TiSnPb$_2$O$_6$ (Pmm2, orthorhombic) / SevenNet-l3i5+D3(BJ) (machine-learned potential) (remark: without LO-TO splitting) / ω$_{max}$(Γ) 703 1/cm
HfSiN$_2$O (Cc, monoclinic) / MACE-MPA-0 (machine-learned potential) (remark: without LO-TO splitting) / ω$_{max}$(Γ) 921 1/cm
RbTe$_2$O$_6$ (Fd$\bar{3}$m, cubic) / MACE-MPA-0 (machine-learned potential) (remark: without LO-TO splitting) / ω$_{max}$(Γ) 506 1/cm
CdCl2-type NiCl2 (R-3m), -4.5% biaxial strain in the (0001) plane / DFT-LDA (remark: without LO-TO splitting) / ω$_{max}$(Γ) 282 1/cm
ordered Ta$_{0.5}$Nb$_{0.5}$C (P3m1, trigonal) / PET-OMAD-S (machine-learned potential) (remark: without LO-TO splitting) / ω$_{max}$(Γ) 686 1/cm
vacancy-ordered double perovskite cesium hexabromoplatinate(IV) (Fm$\bar{3}$m, cubic) / r²SCAN (remark: without LO-TO splitting) / ω$_{max}$(Γ) 225 1/cm
InGaZnO$_4$ (indium gallium zinc oxide) (R3m, rhombohedral), -1.2% (0001) biaxial strain / SevenNet-l3i5 (machine-learned potential) (remark: without LO-TO splitting) / ω$_{max}$(Γ) 602 1/cm
Al$_3$As$_2$Sb (P3m1, trigonal), +0.5% (10$\bar{1}$0) biaxial strain / PET-OMat-S (machine-learned potential) (remark: without LO-TO splitting) / ω$_{max}$(Γ) 351 1/cm
NiZnSn2 (P-3m1), -3% biaxial strain in the (0001) plane, other dimensions held / SevenNet-l3i5 (machine-learned potential) (remark: without LO-TO splitting) / ω$_{max}$(Γ) 225 1/cm
SiC (carborundum) (P6$_3$/mmc, hexagonal), uniaxial [11$\bar{2}$0] strain of -2% / non-SCC DFTB (tight binding) (remark: without LO-TO splitting) / ω$_{max}$(Γ) 945 1/cm [measured: unstrained SiC (3-layer polytype, F-43m): highest zone-centre phonon 795 cm⁻¹ (Raman)]
NbP (niobium monophosphide) (I4$_1$md, tetragonal) / GGA-PBE (remark: without LO-TO splitting) / ω$_{max}$(Γ) 381 1/cm [measured: highest zone-centre phonon 391 cm⁻¹ (single crystal, Raman at room temperature)]
Sc$_2$O$_3$ (scandium sesquioxide) (R3m, rhombohedral) / SevenNet-0 (machine-learned potential) (remark: without LO-TO splitting) / ω$_{max}$(Γ) 594 1/cm [measured: Sc2O3 (Ia-3): highest zone-centre phonon 669 cm⁻¹ (powder, Raman)]